Within AM05, Sn2Sr3Zn2 in Immm, No. 71 (remark: doubtful: it includes the strain energy of another functional's geometry) is found to have a formation energy of -0.48 eV/atom.

Within PET-OMat-S (machine-learned potential), CoHf3 in Cmcm, No. 63 is found to have a formation energy of -0.23 eV/atom.

Within hybrid DFT (HSE06), BaSrZrTaO6 in P4/nmm (remark: doubtful: it includes the strain energy of another functional's geometry) is found to have a formation energy of -3.15 eV/atom.

MnMoOsZn in F-43m, No. 216 was studied in rVV10 (remark: doubtful: it includes the strain energy of another functional's geometry), where its formation energy equals 0.16 eV/atom.

Within vdW-DF-C09, Sr4Au2O in P21/m (remark: doubtful: it includes the strain energy of another functional's geometry) is found to have a formation energy of -1.23 eV/atom.

BeSn2Te4Zn in C2/m, No. 12 was studied in MACE-MPA-0 (machine-learned potential), where its formation energy equals -0.14 eV/atom.

Within DFT (r2SCAN), NbCr6Mo in P4/mmm is found to have a formation energy of 0.28 eV/atom.

Within WC, rhombohedral BaO3Ti in R3m, No. 160 (remark: doubtful: it includes the strain energy of another functional's geometry) is found to have a formation energy of -3.21 eV/atom. As measured, BaO3Ti (P4mm) has a formation enthalpy of -1660 kJ/mol (298 K, Barin's thermochemical tables).

VPt2S6 in R-3 (spins ferromagnetic) was studied in DFT (r2SCAN) (remark: doubtful: it includes the strain energy of another functional's geometry), where its formation energy equals -0.57 eV/atom.

Co6RhNi in Pmm2 was studied in MACE-MPA-0 (machine-learned potential), where its formation energy equals 0.02 eV/atom.

OSiZr3 in Cmcm, No. 63 was studied in SCAN+rVV10 (remark: doubtful: it includes the strain energy of another functional's geometry), where its formation energy equals -1.69 eV/atom.

Within DFT (r2SCAN), AuIn4Pd5 in P4/mmm, No. 123 is found to have a formation energy of -0.50 eV/atom.

Mg5OSn2Sr in Cm, No. 8 was studied in DFT (r2SCAN), where its formation energy equals -0.70 eV/atom.

Be2Hg2MgS5 in I-4m2, No. 119 was studied in DFT (PBEsol), where its formation energy equals -0.71 eV/atom.

Within DFT (r2SCAN), HfTa3Cr4 in P4/mmm (remark: doubtful: the reference from which the result counts may be unsound) is found to have a formation energy of 0.19 eV/atom.

Within N12, AlLa2O6Y in I4/m, No. 87 (remark: doubtful: it includes the strain energy of another functional's geometry) is found to have a formation energy of -3.30 eV/atom.

Ni2Si2U in P4/nmm, No. 129 was studied in AM05 (remark: not the ground state; doubtful: it includes the strain energy of another functional's geometry), where its formation energy equals -0.62 eV/atom.

Cu2GeHgSe2Te2 in C2, No. 5 was studied in PET-MAD-S 1.6 (machine-learned potential), where its formation energy equals -0.21 eV/atom.

Within DFT (PBEsol), AlBi2LaO6 in P4/mmm, No. 123 is found to have a formation energy of -1.70 eV/atom.

Within optB86b-vdW, NbP2Si2Ta in Pm, No. 6 (remark: doubtful: it includes the strain energy of another functional's geometry) is found to have a formation energy of -0.35 eV/atom.

Hg3MgSTe3 in Pmm2, No. 25 was studied in hybrid DFT (HSE06) (remark: doubtful: it includes the strain energy of another functional's geometry), where its formation energy equals -0.49 eV/atom.

Within DFT (r2SCAN), As2Cs4KRb in P-62m, No. 189 is found to have a formation energy of -0.44 eV/atom.

EuCo4As3 in P4/mmm was studied in DFT (PBEsol), where its formation energy equals -0.52 eV/atom.

PtSe2 in P63/mmc, No. 194 was studied in DFT-LDA (remark: doubtful: it includes the strain energy of another functional's geometry), where its formation energy equals 0.00 eV/atom.

Within MACE-MPA-0 (machine-learned potential), Ag3In4Sn in P4mm, No. 99 is found to have a formation energy of 0.01 eV/atom.

Within DFT (PBEsol), CoCu8NiPt4 in P2/m, No. 10 is found to have a formation energy of -0.03 eV/atom.

Within PET-OMat-S (machine-learned potential), Ir2NiCuAl2 in P4mm is found to have a formation energy of -0.52 eV/atom.

Ge8Mg3O20Sr in Pm, No. 6 was studied in DFT (r2SCAN), where its formation energy equals -2.15 eV/atom.

BaNiSi in P213, No. 198 was studied in DFT (r2SCAN), where its formation energy equals -0.52 eV/atom.

Within vdW-DF-C09, Br4Cs2I2V in I4/mmm, No. 139 (remark: doubtful: it includes the strain energy of another functional's geometry) is found to have a formation energy of -1.63 eV/atom.

AlGa2Ni4Y in R-3m, No. 166 was studied in MS-PBEl (remark: doubtful: it includes the strain energy of another functional's geometry), where its formation energy equals -0.54 eV/atom.

Al4As4InP in R3m, No. 160 was studied in MACE-MPA-0 (machine-learned potential), where its formation energy equals -0.43 eV/atom.